Calculated properties

r2SCAN meta-GGA run on monoclinic CdMg₂HgTe₄ (Cm) finished: hole mass (harmonic mean over directions) = 0.224 m_e, energy of mixing from HgCd3Te4 and HgMg3Te4 in the R3m structure = 1.310 meV/atom
PBEsol+DMFT run on cubic CuCo₇ (Fm3̄m) finished: largest lasting moment of a d shell in the paramagnet = 0.914 μB, largest instantaneous moment of a d shell = 1.644 μB
r2SCAN meta-GGA run on orthorhombic SnInCu₂(100) slab (Pmmn), 4.1 Å thick film finished: work function = 4.45 eV
EAM (force field) run on rhombohedral MoW₂Ta₂ (R3̄m) (remark: without LO-TO splitting) finished: highest zone-center phonon = 214 cm⁻¹
r2SCAN0 run on tetragonal In₃PAsSb (P4̄m2), neutral phosphorus-on-arsenic antisite defect (P(As)), calculated in a cell of 24 atoms finished: theoretical widest gap near the Fermi level = 1.064 eV, theoretical gap between filled and empty levels = 1.064 eV
HSE06 hybrid DFT run on Ca2ScAg3 (P4/mmm), Cd substituting for Ag (14-fold site), 1 in 12 finished: substitution energy = 0.01 eV
r2SCAN meta-GGA run on monoclinic UNa₂O₃(010) slab (C2/m), 5.1 Å thick film finished: ionization energy = 2.45 eV
SOGGA run on hexagonal InCu₄Mn (P6₃mc), neutral manganese-on-indium antisite defect (Mn(In)), relative to the pure elements, supercell of 36 atoms (remark: doubtful: it includes the strain energy of another functional's geometry) finished: formation energy = 1.47 eV
DFT (PBEsol) run on L12 SnPt₃ (Pm3̄m) finished: volume = 16.1 Å³ per atom; vs experimental value: volume 16.00 Å³/atom (diffraction)
HSE06 hybrid DFT run on tetragonal Co₂CaB₂N(100) slab (I4/mmm), 6.9 Å thick film finished: theoretical band gap = 0.00 eV
HSE12s run on Ta7NbC8 (P2/m), B substituting for C (site 4 of 4), 1 in 16 finished: density of states within about 0.4 eV of the Fermi level = 0.263 states/eV per atom
DFT (PBEsol) run on SrAl2Te4 (P4/nbm) finished: hole mass (harmonic mean over directions) = 0.286 m_e, shear modulus (Hill average) = 17.08 GPa, Young's modulus (Hill average) = 42.59 GPa, elastic constant C11 = 41.55 GPa, elastic constant C12 = 18.90 GPa